hybrid DFT (HSE06) predicts that monoclinic BiLaO6Pb2 (space group C2/m, monoclinic) has a theoretical E_g (direct) of 2.825 eV.
DFT (PBEsol) gives hexagonal PdSiTi (space group P-62m, hexagonal) a bulk elastic modulus of 182 GPa.
rVV10 predicts that monoclinic CH7N7O4 (space group Pc, monoclinic) (+1.2% (001) biaxial strain) has an atomic volume of 9 Å³/atom. Experimentally, unstrained CH7N7O4 (Pc) has a volume of 9.59 Å³/atom (293 K, diffraction).
DFT (PBEsol) gives tetragonal Pb5S2SeTe2 (space group I4mm, tetragonal) (+0.8% (110) biaxial strain) an atomic volume of 30 Å³/atom.
PBEsol+D3 gives Rb2CaMgSb2 (space group P-4m2) (+0.5% uniaxial strain along [001]) an effective mass of electrons of 0.15 m_e.
PET-OMat-S (machine-learned potential) gives trigonal B2Ga4P5Sb (space group P3m1, trigonal) a bulk elastic modulus of 83 GPa.
DFT (r2SCAN) gives TaV2Si6 (space group C222) (+1.5% biaxial strain in the (001) plane) a distance from Ta to its farthest first-shell neighbor of 2.748 Å and a strain component in the direction normal to (001) of -0.482 %.
PET-OMat-S (machine-learned potential) predicts that monoclinic HgPbSn2Te4 (space group P2/m, monoclinic) has an atomic volume of 33 Å³/atom.
optPBE-vdW predicts that BaLa2O2 (space group I4/mmm) (+1% biaxial strain in the (110) plane) has an atomic volume of 35 Å³/atom.
PET-MAD-S 1.6+D3(BJ) (machine-learned potential) gives chalcopyrite silver aluminium telluride (-3% (100) biaxial strain) a strain energy per atom of 8.359 meV per atom and an average in-plane normal stress (+ tensile, − compressive) of -1.486 GPa.
DFT (r2SCAN) gives Zr2IrCo (space group R-3m) (+0.75% shear strain between [110] and [001]) a D(E) averaged from about 0.4 eV below to about 0.4 eV above E_F of 0.491 states/eV per atom and a highest spin magnetic moment among all atomic sites of 1.603 μB.
DFT (PBEsol) gives trigonal Cd2MgTe4Zn (space group P3m1, trigonal) a formation energy of -0.5 eV per atom.
HISS predicts that monoclinic Cu6MnRh2 (space group C2/m, monoclinic) has a theoretical band gap of 0.0 eV.
OFR2 predicts that monoclinic NiY2Zn (space group P2_1/m, monoclinic) (remark: doubtful: it includes the strain energy of another functional's geometry) has a formation energy of -0.4 eV per atom.
PET-OMat-S (machine-learned potential) predicts that tetragonal BrCl5Cs2Ni (space group I4mm, tetragonal) has a min. optical phonon freq. at Γ (imag. as negative) of 44.21 cm^-1.
PET-OMat-S (machine-learned potential) predicts that cubic InNb15 (space group Pm-3m, cubic) has a VRH shear modulus G of 18.99 GPa, a VRH Young's modulus of 54.80 GPa, an elastic constant C11 of 218.5 GPa, an elastic constant C12 of 129.9 GPa, an elastic constant C44 of 9.88 GPa and a Hill-averaged Poisson ratio of 0.443.